First-principles data

- magnesium yttrium nitride (MgY3N) in Pm-3m, -1.5% isotropic strain within the (001) plane: GGA-PBEsol (remark: doubtful: the average over energy may be far from the value at the Fermi level itself, and can even change the other way) density of states within about 0.2 eV of the Fermi level 1.027 states/eV per atom
- magnesium sulfide (MgS) in F-43m: PBE0 theoretical band gap 5.2 eV
- intermetallic Zr2VMo2 in R-3m: PET-MAD-S 1.6 (machine-learned potential) volume 18 Å³ per atom
- vanadium silicide (V5Si) in R-3m: HSE (remark: doubtful: the cells may differ in a second way, such as a distortion that only some of them made, so their differences needn't come from the stated change) density of states within about 0.2 eV of the Fermi level 0.619 states/eV per atom
- Al3As3GaSb in P3m1: B1WC theoretical smallest direct gap 0.984 eV
- Ca4Se5Sn2Te in C2/m: GGA-PBEsol (remark: without LO-TO splitting) top optical phonon 241 cm⁻¹
- SSe2TeZr2 in Pm: rVV10 energy of formation -1.3 eV per atom
- intermetallic Rh2CdIn3 in Fmmm: HSE density of states within about 0.2 eV of the Fermi level 0.377 states/eV per atom
- CHf2N3Zr2 in P-3m1: SevenNet-0 (machine-learned potential) volume 12 Å³ per atom
- Mg2CdZnS4 in Amm2: GGA-PBEsol volume 22 Å³ per atom
- magnesium titanium oxide (MgTiO3) in C2/m: rigid-ion Morse (force field) (remark: doubtful: it relaxed to a cell whose proportions differ from the given one's by over 8%) bulk modulus 99 GPa [lab value: MgTiO3 (R-3): bulk modulus = 161 GPa (single crystal, high-pressure single-crystal X-ray diffraction)]
- As3SbSe2Te4 in R3m: evGW0@r²SCAN (remark: doubtful) theoretical band gap 0.3 eV